La4Lu2O9 in P3m1 | PET-OMAD-S (machine-learned potential) (remark: doubtful: it relaxed to a cell whose proportions differ from the given one's by over 8%; without LO-TO splitting) | ω_max(Γ): 485 1/cm
Ni2B in #140, -2.4% [001] uniaxial strain | DFT-r2SCAN (remark: without LO-TO splitting) | ω_max(Γ): 496 1/cm
Ba3Ca in #65 | PET-OMat-S (machine-learned potential) (remark: without LO-TO splitting) | ω_max(Γ): 114 1/cm
Cs3Au3P2 in #166, uniaxial ε_[11-20] = +2.25%, ε⊥ = 0 | DFT-PBEsol (remark: without LO-TO splitting) | ω_max(Γ): 313 1/cm
Cd4MgZnSe5Te in #8 | DFT-r2SCAN (remark: without LO-TO splitting) | ω_max(Γ): 293 1/cm
GaY4N5 in #44 | PET-OMat-S+D3(BJ) (machine-learned potential) (remark: without LO-TO splitting) | ω_max(Γ): 583 1/cm
CaHe2HfF6 in #225 | DFT-PBEsol (remark: without LO-TO splitting) | ω_max(Γ): 627 1/cm
Pb4SSe2Te in #123 | DFT (LDA) (remark: without LO-TO splitting) | ω_max(Γ): 184 1/cm
Mg2SeTe in #122 | DFT-PBEsol (remark: without LO-TO splitting) | ω_max(Γ): 300 1/cm
Sn5S2Te3 in #8, +2% (001) biaxial strain | vdW-DF2 (remark: doubtful: it relaxed to a cell whose proportions differ from the given one's by over 8%; without LO-TO splitting) | ω_max(Γ): 208 1/cm
β-V2O5, +2.4% (001) biaxial strain, out-of-plane dimension fixed | HSE06+D3(BJ) (remark: without LO-TO splitting) | ω_max(Γ): 1152 1/cm; vs measured: unstrained V2O5 (P21/m): highest zone-centre phonon = 1017 cm⁻¹ (powder, Raman spectroscopy)
Sc2ZnGeN4 in #82, +2.4% (110) biaxial strain, out-of-plane dimension fixed | DFT-PBEsol (remark: without LO-TO splitting) | ω_max(Γ): 645 1/cm
fluorite-type PtAl2 in #225, +2.25% shear, axes [001] and [110] | DFT-HSE06 (remark: without LO-TO splitting) | ω_max(Γ): 297 1/cm
NbRh in #123 | HISS (remark: without LO-TO splitting) | ω_max(Γ): 231 1/cm
TlPF4 in C2 | DFT-PBEsol (remark: without LO-TO splitting) | ω_max(Γ): 749 1/cm
SbNS2Cl6 in #71, under 1 GPa | rVV10 (remark: without LO-TO splitting) | ω_max(Γ): 1468 1/cm
ScAuAg in #107, uniaxial ε_[110] = +2%, ε⊥ = 0 | DFT-HSE06 (remark: without LO-TO splitting) | ω_max(Γ): 213 1/cm
B4NP2As in Cm | DFT-PBEsol (remark: without LO-TO splitting) | ω_max(Γ): 915 1/cm
SrCu2O3 in #59, -0.5% [001] uniaxial strain | DFT-PBEsol (remark: without LO-TO splitting) | ω_max(Γ): 618 1/cm
NiGeO3 in R3c | DFT-HSE06 (remark: not the ground state; without LO-TO splitting) | ω_max(Γ): 755 1/cm
ScInS3 in P21/m, +0.75% uniaxial strain along [010] | HSE06+D3 (remark: without LO-TO splitting) | ω_max(Γ): 385 1/cm
Zn6S5Se in C222 | DFT-PBEsol (remark: without LO-TO splitting) | ω_max(Γ): 328 1/cm
SnS2 in #166, +1.6% (0001) biaxial strain, out-of-plane dimension fixed | rVV10 (remark: without LO-TO splitting) | ω_max(Γ): 318 1/cm; vs measured: unstrained SnS2 (P-3m1): highest zone-centre phonon = 339 cm⁻¹ (single crystal, room-temperature far-infrared reflectivity)
HfSi6C2Ge5 in #160 | DFT-PBEsol (remark: without LO-TO splitting) | ω_max(Γ): 710 1/cm